Simulation summary

orthorhombic Ge1 Se2 Sn1 (#26), isolated sheet, thickness 1 layer | rSCAN (remark: doubtful) | ionization potential 5.05 eV
chalcopyrite CuAlSe2 (I-42d), (110) surface, 3.9 Å film | PBE+D3(BJ) | ionization potential 5.86 eV
zinc-blende GaN (F-43m), (110) surface, 9.5 Å film | DFT-PBE | ionization potential 5.64 eV [measured: GaN (P63mc): ionisation energy = 7.5 eV (p-type; sum of electron affinity and band gap)]
Bi2 Sb2 Se3 Te3, neutral Te$_{\mathrm{Se}}$ (next to 1 Bi and 2 Sb) in a sheet, 20-atom host supercell | DFT (LDA) (remark: doubtful) | ionization potential 5.78 eV
α-LiIO$_{3}$ (10-10) surface, 9.4 Å thick film | DFT-PBEsol | ionization potential 6.51 eV
zinc-blende SiGe (110) surface, 15.7 Å layer with hydrogen surface passivation | DFT-PBE | ionization potential 4.42 eV
Ba1 O2 Sr1, (11-20)-oriented film, t$_{film}$ ≈ 8 Å, surface ∥ parent {110}_cubic, outermost Ba → Ca | DFT (r2SCAN) | ionization potential 3.51 eV
PbSnO2 (R3m), (11-20) surface, 3.8 Å film | DFT-PBEsol | ionization potential 4.59 eV
Hg6 O7 Si2, Zn$_{\mathrm{Hg}}$ (site 2 of 2) in a sheet, 16.7% Zn doping | DFT-PBE | ionization potential 5.58 eV
monoclinic Hf1 S1 Se1 (#10), isolated sheet, 2-layer | DFT (LDA) | ionization potential 5.90 eV
Al5PAs4 (Cm), (010) surface, 8.0 Å film | DFT-PBEsol | ionization potential 5.46 eV
trigonal As2 Ga2 In1 P1 (11-20) surface (#156), 4.1 Å thick film | PBE0 | ionization potential 6.09 eV
rhombohedral As2 Ga1 In4 Sb3 (11-20) surface (#160), 8.9 Å thick film | DFT-PBE | ionization potential 4.58 eV
monoclinic Al2 As1 Ga1 N2 (100) surface (#4), 5.2 Å thick film | HSE06@PBE | ionization potential 6.14 eV
alpha-GeSe, isolated sheet, thickness 1 layer | rev-vdW-DF2 | ionization potential 4.67 eV [measured: GeSe (orthorhombic layered, Pnma): ionisation energy = 5.48 eV (XPS)]
orthorhombic O4 Si1 Sn1 (010) surface (#65), 9.8 Å thick film | DFT-PBE | ionization potential 6.98 eV
In1 Sb1, (10-10)-oriented film, around 12 Å in thickness | PBE+D3 | ionization potential 4.48 eV
zinc-blende GaAs (110) surface, 12.1 Å thick film | LAK | ionization potential 5.23 eV [measured: ionisation energy = 5.4 eV (single crystal, (110) face, cleaved surface, photoelectric yield spectra)]
rhombohedral Ge3 Si1 (11-20) surface (#160), 9.8 Å layer with hydrogen surface passivation | DFT (LDA) | ionization potential 4.53 eV
orthorhombic Ge1 Hf1 O4 (100) surface (#65), 13.0 Å thick film | DFT-PBE | ionization potential 7.91 eV
rhombohedral Al2 N1 P1 (11-20) surface (#160), 6.9 Å thick film | PBE+D3 | ionization potential 5.25 eV
rhombohedral Mg1 Te2 Zn1 (11-20) surface (#160), 6.6 Å thick film | PBE0@PBE | ionization potential 6.31 eV
orthorhombic Cd3 Se1 Te2 (010) surface (#44), 13.5 Å thick film | HSE06@PBE | ionization potential 5.76 eV
monoclinic Hf1 O4 Zr1 (010) surface (#11), 3.6 Å thick film | DFT (LDA) | ionization potential 6.51 eV
orthorhombic Cl5 K3 Na2 (100) surface (#71), 6.2 Å thick film | DFT-PBEsol | ionization potential 5.70 eV
rhombohedral BiI$_{3}$, isolated sheet, 3-layer | PBE0@PBE | ionization potential 7.20 eV [measured: BiI3 (R-3): ionisation energy = 6.3 eV (film, ultraviolet photoelectron spectroscopy)]
rhombohedral Bi1 Sb1 Te3 (#160), isolated sheet, thickness 1 layer | rev-vdW-DF2 | ionization potential 5.30 eV
InAl2Sb3 (P3m1), (11-20) surface, 4.5 Å film | AM05 | ionization potential 4.88 eV
monoclinic Al2 In2 N3 P1 (010) surface (#8), 3.5 Å thick film | RPBE+D3 | ionization potential 5.53 eV
orthorhombic MgSiN2 (Pna21), (010) surface, 16.2 Å film | DFT (LDA) (remark: doubtful: the k-points may have missed a band edge, or a crossing of bands) | ionization potential 5.91 eV
GaAlNP (P3m1), (11-20) surface, 5.2 Å film | DFT-PBE | ionization potential 5.35 eV
hexagonal In2 Se1 Te1 (#186), isolated sheet, thickness 1 layer | rev-vdW-DF2 (remark: doubtful) | ionization potential 5.51 eV